formula & symmetry & system & expt. & functional & remark & computed VBM–CBM gap [eV] \\
\hline
ScAu2Al & Fm-3m, No. 225 & - & band gap = 0 eV (a metal, no gap) & HSE06 & - & 0.0 \\
Li2YO6I & R-3, No. 148 & at 12 GPa & - & HSE06 & - & 5.3 \\
InAlP2 & P-4m2, No. 115 & at 0.5 GPa & In0.5Al0.5P (zincblende random alloy, F-43m): smallest direct gap = 2.6 eV (film, low-temperature optical absorption) & MS0 & - & 2.0 \\
palmierite-type Sr3V2O8 & - & - & optical gap = 3.85 eV (rhombohedral, fundamental absorption boundary, optical absorption) & HISS+SOC & - & 6.2 \\
In4Ga3P3As4 & R3m, No. 160 & +3% uniaxial strain along [0001] & - & HSE06 & - & 0.5 \\
In3AlAs3Sb & R3m, No. 160 & - & - & LDA & - & 0.0 \\
IrPt3 & P4/mmm, No. 123 & - & - & HSE06 & - & 0.0 \\
Al4As3Bi & P-43m, No. 215 & on the lattice of Ga4As3Bi & - & GW (G0W0@r2SCAN) & - & 1.1 \\
MgO & P3m1, No. 156 & - & MgO (magnesia, Fm-3m): band gap = 7.8 eV & HSE06 & - & 5.2 \\
Zr4CN3 & Pm & - & - & HISS+SOC & - & 0.0 \\
Ga3PAsSb & Cm, No. 8 & on the lattice of Al3PAsSb & - & CAM-B3LYP & - & 3.5 \\
MoRuAu & Fmm2 & - & - & N12 & - & 0.0 \\
K2Mg2PBi & P4mm, No. 99 & - & - & LDA & - & 0.8 \\
dreyerite (BiVO4) & - & - & - & DSH & - & 4.5 \\
zincblende ZnO & - & - & band gap = 3.27 eV (zinc blende) & PBEsol0 & - & 3.1 \\
Eu2Fe4AsP3 & Amm2 & on the lattice of Eu2Pd4AsP3 & - & HSEsol & - & 0.0 \\
CaRuNiGa2 & I-4m2, No. 119 & - & - & r2SCAN+rVV10 & - & 0.0 \\
Se & Cmme, No. 67 & - & Se (hexagonal selenium, P3121): band gap = 1.8 eV (quoted experimental value) & rVV10 & doubtful: it relaxed to a cell whose proportions differ from the given one's by over 8% & 0.1 \\
CdHgTe2 & P-4m2, No. 115 & - & - & HSE06 & - & 0.7 \\
TiZr3Ga2 & Fmm2 & - & - & PBEsol & - & 0.0 \\
WC-type RuB & - & +1% biaxial strain in the (10-10) plane & - & PBEsol & - & 0.0 \\
NbCd3 & Pm-3m & on the lattice of NbIr3 & - & HISS & - & 0.0 \\
ZnHgSe2 & Cm, No. 8 & - & - & HSE06 & - & 0.9 \\
MgGeP2O8 & C2/m, No. 12 & - & - & B3PW91 & - & 5.7 \\